La2Pd2S [P-3m1] | r2SCAN | volume: 25.8 Å³ per atom
TaIrSi [F-43m] | r2SCAN | volume: 17.2 Å³ per atom [expt.: TaIrSi (Pnma): volume 14.64 Å³/atom (diffraction)]
CsCdHfPSe2 [Cmcm] | r2SCAN+rVV10 | volume: 27.6 Å³ per atom
Hg3CdTe2S2 [C2] | r2SCAN+rVV10 | volume: 29.7 Å³ per atom
K33OF31 [R3m] | r2SCAN+rVV10 | volume: 18.7 Å³ per atom
PdTi39N40 [I4/m] | r2SCAN | volume: 9.5 Å³ per atom
ScTaW2C4 [Pmmn] | r2SCAN | volume: 10.9 Å³ per atom
CaZrTeO6 [P312] | r2SCAN | volume: 13.7 Å³ per atom
La2OSeF2 [P63/m] | r2SCAN | volume: 19.1 Å³ per atom
PbZn8Sn3O16 [P2] | r2SCAN+rVV10 | volume: 11.6 Å³ per atom
Ti3CuC2 MAX phase | r2SCAN | volume: 12.0 Å³ per atom
TiTa2W5Hg [P4/nmm] | r2SCAN | volume: 16.9 Å³ per atom
Bi3AsO6 [C2/c] | r2SCAN | volume: 16.6 Å³ per atom
Sr3As4 [Fdd2] | r2SCAN+rVV10 | volume: 28.3 Å³ per atom [expt.: volume 28.30 Å³/atom (diffraction)]
GdZr6VO16 [P1] | r2SCAN | volume: 11.8 Å³ per atom
tetragonal TiIr | r2SCAN | volume: 14.9 Å³ per atom [expt.: volume 14.74 Å³/atom (diffraction)]